* BaCoNa2O4 (space group #121): r2SCAN+U cell volume per atom 14.8 Å^3/atom
* RaMnO3 (space group P63/mmc): DFT-r2SCAN cell volume per atom 14.4 Å^3/atom
* LiZn3 (space group #155): DFT-r2SCAN cell volume per atom 14.5 Å^3/atom
* BO3W (space group #167): r2SCAN+U cell volume per atom 10.2 Å^3/atom
* Cs2Pt3HfTe6 (space group R-3m): r2SCAN+rVV10 cell volume per atom 32.8 Å^3/atom
* Ag2CdBi (space group Pmm2): r2SCAN+rVV10 cell volume per atom 21.9 Å^3/atom
* HLi2 (space group #166): r2SCAN+D3 cell volume per atom 11.2 Å^3/atom
* GeMn3O8 (space group #47): DFT-HSE06 cell volume per atom 9.2 Å^3/atom
* dysprosium orthogallate (DyGaO3) (space group #160): DFT-r2SCAN cell volume per atom 12.4 Å^3/atom
* Ca2AgTaO6 (space group P21/m): DFT-r2SCAN cell volume per atom 12.9 Å^3/atom
* half-Heusler PtSbSc: DFT-r2SCAN cell volume per atom 21.4 Å^3/atom
* HfPd2 (space group #180): DFT-r2SCAN cell volume per atom 16.7 Å^3/atom
* Cu2SiSrTe4 (space group #121): DFT-HSE06 cell volume per atom 29.5 Å^3/atom
* MnSc (space group #123): DFT-r2SCAN cell volume per atom 19.4 Å^3/atom
* CuO4VZn (space group #148): r2SCAN+U cell volume per atom 13.4 Å^3/atom
* scheelite LuNbO4 (space group I41/a): DFT-r2SCAN cell volume per atom 11.9 Å^3/atom
* Ag2AuP6Sn5 (space group #121): r2SCANh cell volume per atom 23.0 Å^3/atom
* YThB5 (space group P21/c): DFT-r2SCAN cell volume per atom 13.3 Å^3/atom
* Ni11O18 (space group #12): r2SCAN+U cell volume per atom 10.2 Å^3/atom
* Zn3Si2O7 (space group C2221): DFT-r2SCAN cell volume per atom 12.4 Å^3/atom
* Hf2N4ScZr (space group #123): DFT-r2SCAN cell volume per atom 11.6 Å^3/atom
* Al7O3(PO4)5 (space group C2): DFT-r2SCAN cell volume per atom 12.8 Å^3/atom
* Br3InMg (space group #148): r2SCAN+rVV10 cell volume per atom 31.5 Å^3/atom [experiment: Br3InMg (Pnma): volume 28.69 Å³/atom (diffraction)]
* BaN4Th (space group #5): DFT-PBEsol cell volume per atom 15.0 Å^3/atom
* B4Hf2O24Rb7Re3 (space group #2), spin-unpolarized: DFT-r2SCAN cell volume per atom 18.1 Å^3/atom
* NPrRh2Sb (space group #63): DFT-r2SCAN cell volume per atom 17.6 Å^3/atom
* LaCuZn12 (space group Fm-3c): DFT-r2SCAN cell volume per atom 15.3 Å^3/atom
* Mg7NiO8 (space group P4/mmm): r2SCAN+U cell volume per atom 9.3 Å^3/atom
* Ge2O3 (space group #167): DFT-HSE06 cell volume per atom 17.3 Å^3/atom
* ScIn6S8 (space group Fm-3m): DFT-r2SCAN cell volume per atom 22.6 Å^3/atom
* YGeAsO6 (space group P312): DFT-HSE06 cell volume per atom 11.2 Å^3/atom
* AlBaCaO6Ta (space group #216): DFT-r2SCAN cell volume per atom 12.0 Å^3/atom